When orthorhombic IrCo5 (No. 38) (at 1.5 GPa) is calculated with DFT-PBE (remark: doubtful), the density of states within about 0.2 eV of the Fermi level is 1.096 states/eV per atom. We ran optB88-vdW on orthorhombic HfVAsP (No. 44) (keeping the TaVAsP lattice) and found that its density of states within about 0.2 eV of the Fermi level is 0.756 states/eV per atom, its mean Fermi velocity is 2.108 10⁵ m/s, its spin polarisation near the Fermi level is -15.75 % and its largest spin moment on one atom is 0.274 μB. We ran SCAN on tetragonal Sr2TiNbO6 (No. 123) and found that its density of states within about 0.2 eV of the Fermi level is 0.213 states/eV per atom. When hexagonal CdAl3 (No. 187) is calculated with DFT-r2SCAN (remark: doubtful), the density of states within about 0.2 eV of the Fermi level is 0.295 states/eV per atom and the mean Fermi velocity is 11.30 10⁵ m/s. We ran rVV10 on orthorhombic TiCrO2Br2 (No. 25) and found that its density of states within about 0.2 eV of the Fermi level is 0.677 states/eV per atom, its spin polarisation near the Fermi level is 99.74 % and its largest spin moment on one atom is 2.567 μB. When orthorhombic ZrPdSi2 (No. 31) (+2% [001] uniaxial strain) is calculated with WC, the density of states within about 0.2 eV of the Fermi level is 0.285 states/eV per atom. We ran DFT-PBE on trigonal La2Au2GeIn (No. 156) (uniaxial [1-100] strain of +3%, laterally clamped) and found that its density of states within about 0.2 eV of the Fermi level is 0.678 states/eV per atom, its energy relative to the unstrained cell is 7.310 meV/atom and its uniaxial stress, positive in tension is 2.972 GPa. When orthorhombic TiTaSiGe (No. 25) (under biaxial strain of +1.6% in the (010) plane, other dimensions fixed) is calculated with DFT-PBEsol, the density of states within about 0.2 eV of the Fermi level is 0.524 states/eV per atom, the energy relative to the unstrained cell is 7.535 meV/atom and the mean in-plane stress, positive in tension is 4.730 GPa. We ran DFT-PBEsol on hexagonal TaPbSe2 (No. 187) (at 2 GPa) and found that its density of states within about 0.2 eV of the Fermi level is 0.407 states/eV per atom, its mean Fermi velocity is 4.994 10⁵ m/s, its Drude plasma energy (mean over directions) is 4.337 eV, its Drude plasma energy (in the basal plane) is 5.047 eV, its Drude plasma energy (along c) is 2.341 eV and its resistivity times mean free path, ρλ (mean over directions) is 18.10 10⁻¹⁶ Ω m². We ran DFT-PBE on tetragonal Hf2NbCN2 (No. 107) and found that its density of states within about 0.2 eV of the Fermi level is 0.290 states/eV per atom. We ran rVV10 on monoclinic Pb2Ge2Se3Te3 (No. 8) and found that its density of states within about 0.2 eV of the Fermi level is 0.604 states/eV per atom. When cubic double perovskite Ba2FeMoO6 is calculated with DFT-PBE, the density of states within about 0.2 eV of the Fermi level is 0.214 states/eV per atom, the spin polarisation near the Fermi level is -100 % and the largest spin moment on one atom is 3.675 μB. As measured, it has an ordered moment of 4.1 μB (for Fe, 10 K, neutron powder diffraction). When rhombohedral Au5Sb (No. 155) (-1.6% (0001) biaxial strain) is calculated with PBE+D3(BJ), the density of states within about 0.2 eV of the Fermi level is 0.356 states/eV per atom. We ran DFT-r2SCAN on orthorhombic TiMoSi4 (No. 38) and found that its density of states within about 0.2 eV of the Fermi level is 0.498 states/eV per atom. We ran WC on Ni3Au3Sn2 (Pm) and found that its density of states within about 0.2 eV of the Fermi level is 0.515 states/eV per atom. When bcc Nb is calculated with revPBE, the density of states within about 0.2 eV of the Fermi level is 1.556 states/eV per atom, the mean Fermi velocity is 5.459 10⁵ m/s, the elastic constant C11 is 235.7 GPa and the elastic constant C12 is 129.7 GPa. Experimentally, it has a C11 of 246.5 GPa (bcc, single crystal, 300 K, adiabatic) and a C12 of 134 GPa (cubic, single crystal, 298 K). We ran DFT-r2SCAN on monoclinic Ti2Nb3N5 (No. 12) and found that its density of states within about 0.2 eV of the Fermi level is 0.408 states/eV per atom. We ran DFT-PBEsol on hexagonal CoNi4Pd5 (No. 187) (keeping the CoNi4Cu5 lattice) and found that its density of states within about 0.2 eV of the Fermi level is 1.391 states/eV per atom, its spin polarisation near the Fermi level is -68.52 % and its largest spin moment on one atom is 1.777 μB. We ran DFT (LDA) on cubic Mo2CoAl (No. 216) (remark: doubtful) and found that its density of states within about 0.2 eV of the Fermi level is 0.621 states/eV per atom. When Ti4C3N (R-3m) is calculated with DFT-PBEsol, the density of states within about 0.2 eV of the Fermi level is 0.204 states/eV per atom. We ran DFT-r2SCAN on cubic NaTl (No. 227) (+1% (110) biaxial strain) and found that its density of states within about 0.2 eV of the Fermi level is 0.335 states/eV per atom and its mean Fermi velocity is 6.638 10⁵ m/s. When cubic Sn3SiGe4 (No. 215) is calculated with DFT-PBE, the density of states within about 0.2 eV of the Fermi level is 0.035 states/eV per atom. When trigonal Hf2ZrCN2 (No. 164) is calculated with DFT (LDA), the density of states within about 0.2 eV of the Fermi level is 0.281 states/eV per atom. We ran DFT-r2SCAN on cubic PtNiSi (No. 216) (at 10 GPa) and found that its density of states within about 0.2 eV of the Fermi level is 0.546 states/eV per atom and its mean Fermi velocity is 7.364 10⁵ m/s.